When Ca4Pd7Ge6 (calcium palladium germanide) (Im-3m, #229) (element: Pd) is calculated with PBEsol, harmonic, the lowest optical phonon at Γ (negative if imaginary) by PBEsol is 64 cm⁻¹, the highest phonon at Γ without the LO shift by PBEsol is 253 cm⁻¹, the lowest phonon among the waves that double the cell (negative if imaginary) by PBEsol is 53 cm⁻¹, the most imaginary phonon (negative, or 0 if there is none) by PBEsol is 0 cm⁻¹, the top of the phonon spectrum by PBEsol is 253 cm⁻¹ and the mean phonon frequency by PBEsol is 152 cm⁻¹.

When Li4CuAs2 (lithium copper arsenide) (R3m, #160) is calculated with r2SCAN, the volume is 15.1 Å³ per atom.

We ran r2SCAN+rVV10 on chalcopyrite GaLiTe2 (I-42d, #122) and found that its magnetic moment is 0.00 μB per atom.

When YTh2O (yttrium thorium oxide) (P-3m1, #164) (treated as non-magnetic) is calculated with r2SCAN, the density is 8.91 g/cm³, the cohesive energy is 6.18 eV/atom and the states at Fermi level is 0.981 per eV per atom.

We ran r2SCAN on NaReO3 (Pm-3m) and found that its root-mean-square Fermi velocity is 6.16 10⁵ m/s.

When AlRbSiTe4 (I222, #23) is calculated with r2SCAN+rVV10, the volume is 37.1 Å³ per atom.

When (HF)4(ClF) (P1) is calculated with r2SCAN+D4, the formation energy is -1.39 eV per atom.

When CaBe2N2 (calcium beryllium nitride) (P-3m1, #164) is calculated with HSE06, the magnetic moment is 0.00 μB per atom.

When TbTe (Fm-3m) is measured, the formation enthalpy is -340 kJ/mol (powder, 298 K, EMF of concentration cells). When TbTe (P63/mmc) is calculated with r2SCAN, the formation energy is -1.55 eV per atom.

We ran r2SCAN on TlReO4 (thallium rhenium oxide) (Pnma, #62) (remark: without LO-TO splitting) and found that its highest zone-center phonon is 994 cm⁻¹.

As measured, Zn2NBr (Pna21) has a band gap of 3.28 eV. When Zn2NBr (I-42d, #122) is calculated with DD-r2SCANH with spin-orbit coupling, the theoretical band gap is 3.48 eV.

When Nd3CuSnS7 (neodymium copper tin sulfide) (P6_3, #173) is calculated with r2SCAN, of the electrons alone, at long wavelengths, the refractive index is 2.651 and the birefringence is 0.055.

We ran r2SCAN+D3 on BaIrN (P42/mmc) and found that its difference between the highest and the lowest plasma frequency is 4.03 eV.

When intermetallic Li2ReAl2 (R-3m, #166) is calculated with PBE, the volume is 14.6 Å³ per atom.

We ran PBE against the same structure on CaCu4P2 (calcium copper phosphide) (R-3m, #166) (compare: structure) and found that its energy in PBE above the lower structure in its try's report is 42 meV per atom.

We ran r2SCAN, averaged at 300 K on Sn4TlSbO12 (P2_12_12, #18) and found that its mean hole mass is 6.75 mₑ.